{"compound": "MgGaAlO4", "space_group": "P4122", "method": "HSE06", "calculated minimum direct band gap [eV]": 5.60}
{"compound": "MgTi3O6", "space_group": "R3", "method": "r2SCAN", "bulk elastic modulus [GPa]": 206}
{"compound": "Hf5Cd2B8", "space_group": "P-3m1", "method": "r2SCAN", "calculated VBM–CBM gap [eV]": 0.00}
{"compound": "Ca4Ir2HgGe", "space_group": "I4/mcm", "method": "r2SCAN", "ΔE_f [eV per atom]": -0.41}
{"compound": "Zr4Ge3", "space_group": "I-43d", "method": "r2SCAN", "atomic volume [A^3/atom]": 19.8}
{"compound": "AgHg2BS4", "space_group": "I-42m", "method": "r2SCAN", "ΔE_f [eV per atom]": -0.27}
{"compound": "Hf2W3Al", "space_group": "P-43m", "method": "r2SCAN", "ΔE_f [eV per atom]": -0.21}
{"compound": "Ir2B", "space_group": "P21/m", "system": "(102) surface", "method": "r2SCAN", "surface formation energy [J/m2]": 2.53}
{"compound": "(0001)-oriented TiSnO3 surface", "space_group": "R-3", "method": "r2SCAN", "surface formation energy [J/m2]": 0.03}
{"compound": "ordered ZnTe0.25Se0.75", "space_group": "P3m1", "method": "r²SCAN+rVV10", "calculated VBM–CBM gap [eV]": 1.03}
{"compound": "Ba2CaB2N4", "space_group": "R-3m", "system": "gap: HSE06, wavelength: 589, thickness: 500", "method": "r2SCAN", "calculated Kane parameter E_p for the transition across the lowest direct bandgap [eV]": 0.00}
{"compound": "antifluorite potassium oxide", "method": "G₀W₀@r²SCAN", "calculated smallest direct gap from G0W0 with spin-orbit coupling [eV]": 4.24, "calculated minimum direct gap minus fundamental gap from G0W0 with spin-orbit coupling [eV]": 0.49}
{"compound": "(210)-oriented cobalt monoboride surface", "space_group": "Pnma", "system": "NM calculation", "method": "r2SCAN", "surface formation energy [J/m2]": 2.43}
{"compound": "Cs2AgGe3Sb", "space_group": "P213", "method": "r2SCAN", "atomic volume [A^3/atom]": 33.5}
{"compound": "(041)-oriented Fe2SiB2 surface", "space_group": "Cmmm", "method": "r2SCAN", "surface formation energy [J/m2]": 1.32}
{"compound": "TaWAl3Si", "space_group": "C2221", "method": "r2SCAN", "atomic volume [A^3/atom]": 15.3}
{"compound": "RbNaSr3Ir8Si8", "space_group": "I4mm", "method": "r²SCAN+rVV10", "ΔE_f [eV per atom]": -0.80}
{"compound": "(100)-oriented Rh2Ge3Te3 surface", "space_group": "P1", "method": "r²SCAN+rVV10", "remark": "may be polar", "surface formation energy [J/m2]": 0.89}
{"compound": "Zr5Sn4", "space_group": "P63/mcm", "method": "r2SCAN", "modulus of rigidity [GPa]": 68, "Young modulus [GPa]": 170}
{"compound": "YBi3O6", "space_group": "P21/c", "method": "r²SCAN+U", "modulus of rigidity [GPa]": 18, "Young modulus [GPa]": 46}
{"compound": "Ba2OTe", "space_group": "P4/nmm", "method": "HSE06", "calculated minimum direct band gap [eV]": 2.61, "calculated band gap with SOC [eV]": 2.37, "experiment": "band gap 2.93 eV (single crystal, optical absorption edge), optical gap 3.0 eV (approximate value)"}
{"compound": "patrónite (vanadium tetrasulfide)", "method": "r²SCAN+rVV10", "crystallographic density D_x [g cm⁻³]": 2.83, "E_hull (compound itself excluded from the hull) [meV atom⁻¹]": -28, "cohesive energy per atom [eV per atom]": 4.11, "experiment": "density 2.81 g/cm³ (patronite, measured specific gravity)"}
{"compound": "LiCuIn2S4", "space_group": "I-4", "method": "r²SCAN+rVV10", "crystallographic density D_x [g cm⁻³]": 4.12, "E_hull (compound itself excluded from the hull) [meV atom⁻¹]": 5, "cohesive energy per atom [eV per atom]": 3.79}
{"compound": "Li2MgPd2", "space_group": "I4/mmm", "method": "r2SCAN", "bulk elastic modulus [GPa]": 50}